DFT results

When a neutral missing lithium atom (VLi) (next to 8 Li) in β-Li₃Sb (Sb-rich limit, 32-atom supercell) is calculated with PBEsol, the defect formation energy is 0.12 eV.

When a (11-20) slab of MgHgZn₃S₅ (R3m) (7.8 Å thick film) is calculated with PBEsol, the electron affinity is 4.03 eV.

We ran PBE on a neutral missing manganese atom (VMn) in MnNiTi₂O₆ (R3) (calculated in a cell of 40 atoms) and found that its mean outward shift of the defect site's first shell of neighbours is 0.113 Å and its largest shift of a host atom is 0.227 Å.

We ran rev-vdW-DF2 on Ge2SSe (Pmc21) and found that its calculated smallest direct gap is 1.107 eV. When Ge2SSe (alloy, Pnma) is measured, the smallest direct gap is 1.38 eV (polarised absorption and photoreflectance).

We ran rev-vdW-DF2 on NbWS₂Se₂ (P-6m2) and found that its energy of formation is -0.87 eV per atom.

We ran PBEsol on Pt₂SiGe (Pmc2₁) and found that its density is 13.10 g/cm³, its mean distance to the nearest neighbour is 2.435 Å, its lattice constant a is 3.665 Å, its lattice constant b is 5.999 Å, its lattice constant c is 5.659 Å and its mean distance from Si to its 8 nearest neighbours is 2.648 Å.

We ran PBEsol on GaAl₃PAs₃ (Pm) (remark: doubtful) and found that its static permittivity is 12.1.

When Sb substituting for As (next to 3 As, 2 Hf and 3 Mo) in HfMoAs4 (Cm) (1 in 24) is calculated with PW91 (remark: doubtful: it includes the strain energy of another functional's geometry), the substitution energy is 0.55 eV.

When the (11-20) surface of NiAl3 (R-3m) (4.2 Å film) is calculated with vdW-DF-cx (remark: doubtful: it includes the strain energy of another functional's geometry), the surface energy is 1.65 J/m².

When a (100) slab of monoclinic InGaO₃ (12.9 Å thick film) is calculated with GLLB-SC, the calculated band gap is 3.77 eV. Measurements on bulk InGaO3 (β-Ga2O3 type, C2/m) find a band gap of 3.3 eV (approximate).

We ran r2SCAN+SOC on silicon-site aluminum (AlSi) (site 1 of 2) in WMoSi₂C₄ (P3m1) (1 in every 8 substituted) (remark: doubtful: it includes the strain energy of another functional's geometry) and found that its substitution energy is 0.58 eV.

We ran PBE on a (11-20) slab of CdHgSe₂ (P3m1) (4.3 Å thick film) and found that its calculated band gap is 1.96 eV.

When a (11-20) slab of Ga₂Al₃As₄Sb (R3m) (8.1 Å thick film) is calculated with PBE+D4, the electron affinity is 4.15 eV.

When Cu₃TaTeSe₃ (R3m) is calculated with PET-OMat-S+D3(BJ) (machine-learned potential), the volume is 22.3 Å³ per atom.

We ran vdW-DF2 on a (001) slab of NaCl-type HfC (6.9 Å thick film) and found that its density of states within about 0.2 eV of the Fermi level is 0.168 states/eV per atom.

We ran PBEsol on the (11-20) surface of LiInTe2 (P3m1) (4.5 Å film) and found that its mean distance to the nearest neighbour is 2.681 Å, its distance between the film's outermost nuclei is 3.181 Å and its shortest distance between two atoms is 2.647 Å.

When a (001) slab of NaCl-type YbTe (15.6 Å thick film) is calculated with HSE03 (remark: 4f levels left out), the calculated band gap is 2.03 eV. Experimentally, bulk YbTe (Fm-3m) has a band gap of 1.75 eV (upper end of a quoted experimental range).

When a film with its surfaces parallel to the (10-10) planes of MnPdGe (film thickness ~10 Å) is calculated with PBEsol, the lattice constant a is 2.995 Å, the lattice constant b is 7.022 Å, the mean distance to the nearest neighbour is 2.536 Å and the height between the outermost atoms is 8.360 Å.

When an atomically thin sheet of Bi₃SbS₃Te₃ is calculated with PBE, the lattice constant a is 4.189 Å, the lattice constant b is 7.268 Å and the height between the outermost atoms is 7.204 Å.

We ran PBEsol on a (110) slab of rutile (TiO₂) (13.0 Å thick film) and found that its calculated smallest direct gap is 2.079 eV. In the lab, bulk TiO2 (rutile, P42/mnm) shows a smallest direct gap of 3.2 eV.

When a film with its surfaces parallel to the (001) planes of TiAl₂ (~12 Å thick, outermost Al replaced by Ge) is calculated with WC, the calculated band gap is 0.00 eV.

When a neutral oxygen interstitial (Oᵢ) in 6H-SiC (P6₃mc) (C-rich limit, 48-atom supercell) is calculated with MACE-MPA-0+D3(BJ) (machine-learned potential), the defect formation energy is 1.88 eV.

We ran PBEsol on In substituting for Cd in CsCdBr3 (P63/mmc) (1 in 6) and found that its net spin moment of the cell is 1 μB and its largest spin moment on one atom is 0.345 μB.

When a (11-20) slab of Pb₂SSe (R-3m) (4.3 Å thick film) is calculated with PBEsol, the calculated band gap is 1.61 eV. In experiments on bulk PbS0.5Se0.5 (alloy, Fm-3m), the band gap is 0.33 eV (300 K).

We ran WC on the (111) surface of vacancy-ordered double perovskite Rb2SnBr6 (Fm-3m) (6.1 Å film) and found that its electron affinity is 4.58 eV.

When Cd2AlCr3S8 (R-3m) is calculated with WC (remark: doubtful: it includes the strain energy of another functional's geometry), the energy of formation is -0.84 eV per atom.

When a neutral gallium-on-phosphorus antisite defect (GaP) (site 1 of 2) in Ga₆P₂AsSb₃ (Pm) (calculated in a cell of 24 atoms) is calculated with PBEsol, the mean outward shift of the defect site's first shell of neighbours is 0.022 Å and the largest shift of a host atom is 0.100 Å.

When Sn₃Si₅ (P-43m) is calculated with GFN1-xTB (tight binding), the shear modulus (Hill average) is 25.78 GPa, the Young's modulus (Hill average) is 69.17 GPa, the highest zone-centre vibration of the computed cell is 436.6 cm⁻¹ and the energy of mixing from Si and Sn in the Fd-3m structure is 144.6 meV/atom.

When LaNbO₄ (P2/c) is calculated with MACE-MPA-0 (machine-learned potential), the volume is 14.1 Å³ per atom. When LaNbO4 (C2/c) is measured, the volume is 13.95 Å³/atom (diffraction).

We ran PBE on a neutral Mg interstitial in CaMgRb2F6 (Fm-3m) (30-atom cell) and found that its largest shift of a host atom is 1.129 Å.

When an atomically thin sheet of Mo₂VS₄Se₂ (Cm) (number of layers: 2) is calculated with PBE+D3(BJ), the cleavage energy is 0.62 J/m².

When an atomically thin sheet of CdGeI₄ (Pm) (1-layer-thick film) is calculated with PBE+D3(BJ), the energy of formation is -0.70 eV per atom.